| Formula | Symmetry | System | experiment | Theory | Result |
|---|---|---|---|---|---|
| YFeGe2 | Cmcm | - | - | r²SCAN | volume 18.3 Å³ per atom |
| PbMoF6 | R-3 | - | - | r²SCAN+U | formation energy -2.67 eV per atom |
| ZrH2Si2O5 | C2 | - | - | r²SCAN+D4 | volume 15.8 Å³ per atom |
| RbKCl | P4/nmm | - | - | r²SCAN+rVV10 | depth of a free layer's highest filled level below the vacuum's 2.29 eV; step in the vacuum level across a free layer 0.00 eV; calculated excess of a free layer's band gap over the crystal's 0.00 eV; net moment of a free layer 0 μB per nm²; exfoliation energy 15.1 meV/Å² |
| CsCl-type CoBe | - | - | density = 6.307 g/cm³ (X-ray density) | r²SCAN | density 6.62 g/cm³; cohesive energy 4.44 eV/atom; states at Fermi level 0.848 per eV per atom |
| CsPb2IBr4 | I4/mcm | - | - | r²SCAN+rVV10 | formation energy -1.25 eV per atom |
| 4H-germanium | - | - | Ge (Fd-3m): volume = 22.64 Å³/atom (298 K, diffraction) | r²SCAN+rVV10 | volume 22.6 Å³ per atom |
| BeSiO3 | Aem2 | - | - | DD-r²SCANH | excess of the least direct gap over the band gap by DD-r2SCANH 0.19 eV |
| Pt5S2Br6 | Immm | - | - | r²SCAN with spin-orbit coupling | spin splitting at the valence edge in r2SCAN 0.000 meV; Rashba coefficient of the valence edge in r2SCAN 0.00 eV Å; spin splitting at the conduction edge in r2SCAN 0.000 meV; Rashba coefficient of the conduction edge in r2SCAN 0.00 eV Å; valley splitting of the valence edge in r2SCAN 0.000 meV |
| ScSeI | P3m1 | - | - | r²SCAN+rVV10 | density 4.69 g/cm³; energy above competing phases 39 meV/atom; cohesive energy 4.49 eV/atom |
| Heusler Ni2MnGe | Fm-3m | - | - | r²SCAN | bulk modulus 174 GPa |
| Tl3Bi2Mn2Cl13 | Cm | - | - | r²SCAN | largest atomic moment 4.37 μB; magnetisation 0.00 T; lead of parallel spins over the best other order -5 meV per magnetic atom |
| Li8UP | Cmcm | - | - | r²SCAN | formation energy -0.20 eV per atom |
| CsBaCl3 | Cmcm | - | - | r²SCAN+rVV10 | density 3.42 g/cm³; cohesive energy 4.07 eV/atom |
| CrMnPt6 | Fm-3m | - | - | PBE | density 17.60 g/cm³; energy above competing phases 0 meV/atom; cohesive energy 5.45 eV/atom; states at Fermi level 1.10 per eV per atom |
| RbBeSb | P63/mmc | - | - | HSE06 | calculated band gap 1.22 eV |
| RbBiTi2O6 | R3m | compare: mixture | - | PBEsol | band gap in PBEsol 2.53 eV |
| YFe4B12 | Immm | no spin | - | r²SCAN | volume 10.2 Å³ per atom |
| K2P4S11 | P1 | - | - | r²SCAN+rVV10 | volume 24.0 Å³ per atom |
| K2Na2PdH4 | I4/mmm | - | - | r²SCAN+rVV10 | formation energy -0.28 eV per atom |
| ordered HgI1.5Br0.5 | Pmm2 | - | - | r²SCAN+D3 | formation energy -0.38 eV per atom |
| RbBe2PS | I4mm | gap: G0W0, wavelength: 589, thickness: 500 | - | an independent-particle absorption spectrum (r²SCAN, shifted to G0W0's gap) | calculated height of the onset of absorption above the band gap 0.82 eV; refractive index at 589 nm 2.28; birefringence at 589 nm 0.094 |
| α-hexaboron monoxide | - | - | volume = 7.37 Å³/atom (diffraction) | r²SCAN+rVV10 | volume 7.3 Å³ per atom |
| CrSiB | Cmcm | NSP calculation | - | r²SCAN | density 5.36 g/cm³; cohesive energy 4.97 eV/atom; states at Fermi level 0.38 per eV per atom |